formula	symmetry	system	method	remark	result	lab value
Cr4AlInB4	No. 12	-	DFT (PBEsol)	-	volume per atom 9.9 Å^3/atom	-
Sr2PtAuN	No. 123	-	r2SCAN meta-GGA	-	electron-phonon resistivity at 300 K 12.3 uOhm cm	-
cuprite red copper oxide	-	+3% biaxial strain in the (111) plane, other dimensions held	DFT (PBEsol)	-	⟨σ∥⟩ (tension positive) 6.932 GPa	-
LaMoO4	No. 15	-	vdW-DF2	-	magnetic moment 0.16 Bohr magnetons per atom	-
AlZr	P-3m1	-	DFT (PBEsol)	-	in-plane ρλ product 9.455 10⁻¹⁶ Ω m²; ρλ product along [001] 29.87 10⁻¹⁶ Ω m²	-
Li3Tl	No. 225	at 3 GPa	r2SCAN+D3(BJ)	-	volume per atom 15.9 Å^3/atom	Li3Tl (Fm-3m) at ambient pressure: volume = 18.55 Å³/atom (diffraction)
BaMg2Cu2	No. 139	-	r2SCAN meta-GGA	-	softest optical mode frequency at q = 0 (negative if unstable) 94.43 cm⁻¹	-
Ni2Pt2Al	No. 12	-	DFT-LDA	-	N(E) within ~0.4 eV of EF 1.061 states/eV per atom; mixing energy relative to Ni4Al and Pt4Al in the I4/m structure -70.70 meV per atom	-
Mg2Hg2SeTe3	No. 156	on the lattice of Cd2Hg2SeTe3	MACE-MPA-0 (machine-learned potential)	-	softest optical mode frequency at q = 0 (negative if unstable) 23.56 cm⁻¹	-
Ga4PAs2Sb	No. 82	-	HSE06 hybrid DFT	-	computed lowest direct band-gap energy E_dir 1.178 eV	-
CuAlTe2	I-42d	-2.4% biaxial strain in the (001) plane	r2SCAN meta-GGA	-	strain-induced change in total energy 7.647 meV per atom; ⟨σ∥⟩ (tension positive) -1.906 GPa	-
BeS	P-3m1	-3% biaxial strain in the (0001) plane	rVV10	-	strain-induced change in total energy 20.97 meV per atom; ⟨σ∥⟩ (tension positive) -7.143 GPa	-
LuTa2Ru3	P4/mmm	-	HISS	-	volume per atom 16.3 Å^3/atom	-
MgSnSe2	No. 166	-	DFT (PBEsol)	-	a 4.049 Å; cell length c 19.98 Å; D_calc 5.287 g cm⁻³; mean distance to the closest neighbouring atom 2.821 Å	-
Cs (caesium)	No. 166	-	DFT (PBEsol)	-	in-plane ρλ product 29.84 10⁻¹⁶ Ω m²; ρλ product along [001] 28.81 10⁻¹⁶ Ω m²	-
rhombohedral moly disulfide	-	-2% uniaxial strain along [1-100]	PET-MAD-S 1.6+D3(BJ) (machine-learned potential)	without LO-TO splitting	ω_max(Γ) 443 cm⁻¹	unstrained MoS2 (P63/mmc): highest zone-centre phonon = 470 cm⁻¹ (300 K, infrared reflectivity)